DFT results

A nanosheet of WTe2 was studied in HSEsol (remark: doubtful: the step to a band edge, which was taken from another method's bands, may not hold here), where its IP equals 5.1 eV.

MgGePSb in R3m was studied in PET-OMAD-S (machine-learned potential) (remark: without LO-TO splitting), where its highest Γ-point phonon frequency equals 347 cm⁻¹.

Within DFT (PBE), Zr3CN in R3m (remark: doubtful: it includes the strain energy of another functional's geometry) is found to have a heat of formation of -1.1 eV atom⁻¹.

Pt2GeSi in Pmc21 (-1.6% uniaxial strain along [100]) was studied in WC, where its near-Fermi-level density of states (DOS, window half-width ≈ 0.2 eV) equals 0.237 states/eV per atom.

Within MACE-MPA-0 (machine-learned potential), Mg5S3Se2 in R3m is found to have a volume per atom of 25 Å³ per atom.

Within MACE-MPA-0 (machine-learned potential), LiAgClBr in P4/mmm (-1.2% biaxial strain in the (100) plane) is found to have a volume per atom of 22 Å³ per atom.

Fe2Si3 in P-4c2 (-0.75% uniaxial strain along [100]) was studied in PET-OMAD-S (machine-learned potential), where its strain energy equals -1.070 meV atom⁻¹ and its uniaxial stress (tension positive) equals -1.041 GPa.

CsAgO in I4/mmm (started as I4/m) was studied in DFT (PBEsol), where its relative total energy (I4/mmm phase taken as zero) equals 0.00 meV atom⁻¹.

Within GW (G0W0@PBE), SnMoS4 in P-6m2 is found to have a calculated band gap of 0.5 eV.

MnFePt in P3m1 was studied in SevenNet-0 (machine-learned potential) (remark: not the ground state), where its elastic stiffness constant C44 equals 53.59 GPa, its isotropic Poisson ratio (VRH) equals 0.346, its polycrystalline longitudinal sound velocity equals 5.217 km s⁻¹, its speed of sound (shear waves, polycrystal) equals 2.530 km s⁻¹ and its Debye temperature from elastic wave velocities equals 363.5 K.

Sr2SnS4 in Ama2 (+2% uniaxial strain along [100]) was studied in r2SCAN meta-GGA, where its volume per atom equals 28 Å³ per atom. When unstrained Sr2SnS4 (Ama2) is measured, the volume is 26.61 Å³/atom (diffraction).

Within DFT (PBE), Re3B in Cmcm (+2% uniaxial strain along [010]) is found to have a near-Fermi-level density of states (DOS, window half-width ≈ 0.2 eV) of 0.555 states/eV per atom, a strain energy of 5.903 meV atom⁻¹ and a uniaxial stress (tension positive) of 7.562 GPa.

Within DFT (PBE), a nanosheet of In2Te3 (+2.25% biaxial strain in its plane) is found to have a work function φ of 5.5 eV.

Within PET-OMat-S (machine-learned potential), MoWN2 in Pmm2 is found to have a heat of formation of -0.3 eV atom⁻¹.

Sn3Si in P-4m2 was studied in PBE+SOC, where its volume per atom equals 33 Å³ per atom.

Within DFT (PBE), GeSiO4 in Imm2 is found to have an electron effective mass of 0.59 m_e.

Within DFT (PBEsol), Cs2Pb2Br3Cl3 in R-3m (+1% biaxial strain in the (0001) plane) is found to have a lattice strain perpendicular to the (0001) planes of -1.374 %.

Within DFT (PBEsol), TaNbSe5 in I4mm is found to have a near-Fermi-level density of states (DOS, window half-width ≈ 0.2 eV) of 0.523 states/eV per atom.

Within DFT (PBE), Cs2AuInCl6 in Pmn2_1 is found to have a volume per atom of 34 Å³ per atom.

Pb5Se2Te3 in C2/m (+1% biaxial strain in the (001) plane, other dimensions held) was studied in DFT (PBEsol), where its average nearest-neighbor distance ⟨dNN⟩ equals 3.107 Å, its shortest center-to-vertex distance in the Te coordination polyhedron equals 3.173 Å and its first-shell Te bond distance (max.) equals 3.284 Å.

Within DFT (PBE), Na2NiTiO4 in P2/m (remark: doubtful) is found to have a hole effective mass (harmonic mean over directions) of 1.338 m_e.

Within DFT (PBEsol), Li2CoCl4 in Cmmm is found to have a wavenumber of the lowest-lying optical phonon at the Brillouin zone centre (negative if imaginary) of 88.32 cm⁻¹.

Rb2PbZnBr6 in P4/mmm (at 1.5 GPa) was studied in DFT (PBE), where its volume per atom equals 35 Å³ per atom.

LaYMn2O6 in P-3m1 was studied in r2SCAN meta-GGA, where its largest single-site spin moment (m_max) equals 3.185 Bohr magnetons.